- ordered Ge0.5Si0.5O2 in P2, #3: rigid-ion Morse (force field) (remark: doubtful: the cell may not be fully relaxed) atomic volume 14.4 A^3/atom
- Ru2Br3I3 in Amm2, +2.4% biaxial strain in the (100) plane: PBE+D3(BJ) calculated E_g 0.00 eV
- rock-salt scandium monosulfide: GGA-PBEsol atomic volume 17.1 A^3/atom [measured: volume 17.23 Å³/atom (diffraction)]
- potassium strontium vanadate in Pnma, #62, -3% biaxial strain parallel to (100): GGA-PBE lattice parameter a 7.678 Å, unit-cell parameter b 5.751 Å, unit cell dimension c 9.777 Å, mass density 3.718 g/cm³, average nearest-neighbour interatomic distance 1.971 Å, minimum first-shell distance around Sr 2.537 Å [measured: KSrVO4 (Pnma): a = 7.4, b = 5.812, c = 9.961 Å (diffraction, on the paper's own axes)]
- AlBAs2 in P3m1, #156: r²SCAN (remark: doubtful: it includes the strain energy of another functional's geometry) E_f 0.17 eV per atom
- NbW in R-3m, #166: AM05 density of electronic states g(E) within roughly 0.4 eV on either side of the Fermi level 0.690 states/eV per atom
- antifluorite Li2Te in Fm-3m, at 4 GPa: GGA-PBEsol atomic volume 19.9 A^3/atom [measured: Li2Te (Fm-3m) at ambient pressure: volume 22.93 Å³/atom (diffraction)]
- yttrium orthoaluminate in R32, #155, under an applied pressure of 4 GPa: r²SCAN atomic volume 11.1 A^3/atom [measured: YAlO3 (P63/mmc) at ambient pressure: volume 12.34 Å³/atom (diffraction)]
- GeSb2S4, sheet, -0.5% biaxial strain in its plane: RPBE (remark: doubtful) EA 4.64 eV
- KAgPbN2 in P-4m2, #115: PET-MAD-S 1.6 (machine-learned potential) (remark: without LO-TO splitting) maximum zone-center phonon frequency (no LO-TO splitting) 323 cm^-1
- ordered In0.2Al0.8P in R3m, #160, -3% [0001] uniaxial strain: GGA-PBE lowest optical phonon frequency at Γ (imaginary shown as negative) 51.53 cm^-1
- ordered TiS0.5SeTe0.5 in P3m1, #156, -3% biaxial strain parallel to (0001): rev-vdW-DF2 lattice parameter a 3.378 Å, unit cell dimension c 13.13 Å, mass density 5.291 g/cm³, average nearest-neighbour interatomic distance 2.541 Å, minimum first-shell distance around Te 2.815 Å, maximum first-shell Te–neighbour separation r_max 2.815 Å
- AuIn in Fm-3m, #225: PET-OMat-S (machine-learned potential) atomic volume 23.9 A^3/atom
- AlVSe4, 2D sheet, +0.75% in-plane biaxial strain: r²SCAN work function 5.64 eV
- ordered CaZr0.5Ti0.5O3 in Fm-3m, #225: GGA-PBE E_f -3.12 eV per atom
- cubic Laves phase HfV2: r²SCAN density of electronic states g(E) within roughly 0.2 eV on either side of the Fermi level 2.260 states/eV per atom